Computed values

At the MACE-MPA-0 (machine-learned potential) level, Bi4O4SeTe [C2/m, no. 12] (-1.5% [001] uniaxial strain) shows a volume of 19.7 Å³ per atom.

According to PBE, Ta3Nb4N7 [C2/m] has a volume of 10.9 Å³ per atom.

According to PBE+D3(BJ), TiSnS3Se [P3m1] has a volume of 21.1 Å³ per atom.

At the PBEsol level, La4YLuO9 [Cm] (-0.5% biaxial strain in the (100) plane) shows a volume of 14.9 Å³ per atom.

At the PBEsol level, Ta2Se5 [Cmmm, no. 65] shows a volume of 27.6 Å³ per atom.

At the TPSS level, ordered W0.5Mo0.5O3 [Fm-3m, no. 225] shows a volume of 14.1 Å³ per atom.

At the PBEsol level, Sr2HfTiO6 [Amm2, no. 38] (-2.4% [100] uniaxial strain) shows a volume of 12.8 Å³ per atom.

At the PBEsol level, Ti4Co7Ge6 [Im-3m, no. 229] (at 6 gigapascals) shows a volume of 12.3 Å³ per atom.

At the PET-OMat-S (machine-learned potential) level, double perovskite Ba2CaOsO6 (at 12 gigapascals) shows a volume of 13.9 Å³ per atom. Experimentally, Ba2CaOsO6 (Fm-3m) at ambient pressure has a volume of 14.60 Å³/atom (diffraction).

At the LDA level, rocksalt TiN shows a volume of 9.1 Å³ per atom. Experiment gives it a volume of 9.51 Å³/atom (diffraction).

At the PBE+D3(BJ) level, Fe3SeTe2 [P4mm, no. 99] (-3% [100] uniaxial strain) shows a volume of 19.2 Å³ per atom.

At the GFN1-xTB (tight binding) level, karrooite (MgTi2O5) [Cmcm, no. 63] (biaxial ε_∥ = +2%, (001) plane) shows a volume of 10.2 Å³ per atom. Experimentally, unstrained MgTi2O5 (Cmcm) has a volume of 11.37 Å³/atom (diffraction).